| Formula | Space group | Case | Theory | Remark | Result | experiment |
|---|---|---|---|---|---|---|
| γ-CuTi-type ZrAg | - | - | LDA | - | theoretical band-gap energy 0.00 eV | - |
| Ga$_{3}$BP$_{4}$ | #215 | - | PBE | - | bulk modulus K 93 GPa | - |
| 2H-SnS$_{2}$ | #164 | - | r2SCAN+D3(BJ) | doubtful | hole conductivity effective mass (directional harmonic mean) 0.607 m0 | - |
| NbCu$_{2}$Ir | #123 | - | r2SCAN | - | C$_{13}$ 173.4 GPa; C$_{33}$ 215.0 GPa; C$_{44}$ 72.39 GPa; Drude ħω_p (rms average over x, y and z) 5.566 eV; free-carrier plasma energy in the ab plane 6.243 eV; ħω_p,c 3.872 eV | - |
| anatase (TiO$_{2}$) | - | 2.5 GPa | PBE | - | mean atomic volume 11.6 Å^3/atom | TiO2 (I41/amd) at ambient pressure: volume = 11.17 Å³/atom (diffraction) |
| Ba$_{2}$NBr | #166 | - | HSE06@PBE | - | theoretical direct band gap 2.072 eV | - |
| CdAs$_{2}$ | #98 | - | PET-MAD-S 1.6 (machine-learned potential) | - | directionally averaged lattice thermal conductivity κ$_{L}$ at 300 K 3.093 W/(m K); 300 K lattice thermal conductivity (LTC) transverse to the c axis 2.468 W/(m K); lattice thermal conductivity κ$_{L}$ along c at 300 K 4.342 W/(m K); average lattice thermal conductivity of the isotopically pure crystal at 300 K 3.112 W/(m K) | - |
| cristobalite-like BPO$_{4}$ | - | (110) biaxial strain, ε$_{∥}$ = +1.5%, ε$_{⊥}$ = 0 | HSE06@PBE | - | theoretical band-gap energy 9.40 eV | - |
| zinc-blende AlP | #216 | 3 GPa | PBE0 | - | theoretical direct band gap 5.208 eV | AlP (F-43m) at ambient pressure: smallest direct gap = 3.62 eV |
| ZrSiC$_{2}$ | #156 | - | PBE | doubtful | average electron effective mass 0.24 m0 | - |
| Zr3HfN4 | Cmmm | - | r2SCAN | - | density of states within about 0.2 eV of the Fermi energy 0.327 states/eV per atom; isotropic shear modulus μ (Hill approximation) 158.5 GPa; VRH Young's modulus 396.8 GPa; Hill-averaged Poisson ratio 0.252; longitudinal acoustic velocity (polycrystalline average) 7.357 km/s; polycrystalline transverse sound velocity 4.237 km/s | - |
| BeZnS$_{2}$ | #160 | uniaxially strained by +1% along [0001] | LDA | - | theoretical direct band gap 3.015 eV | - |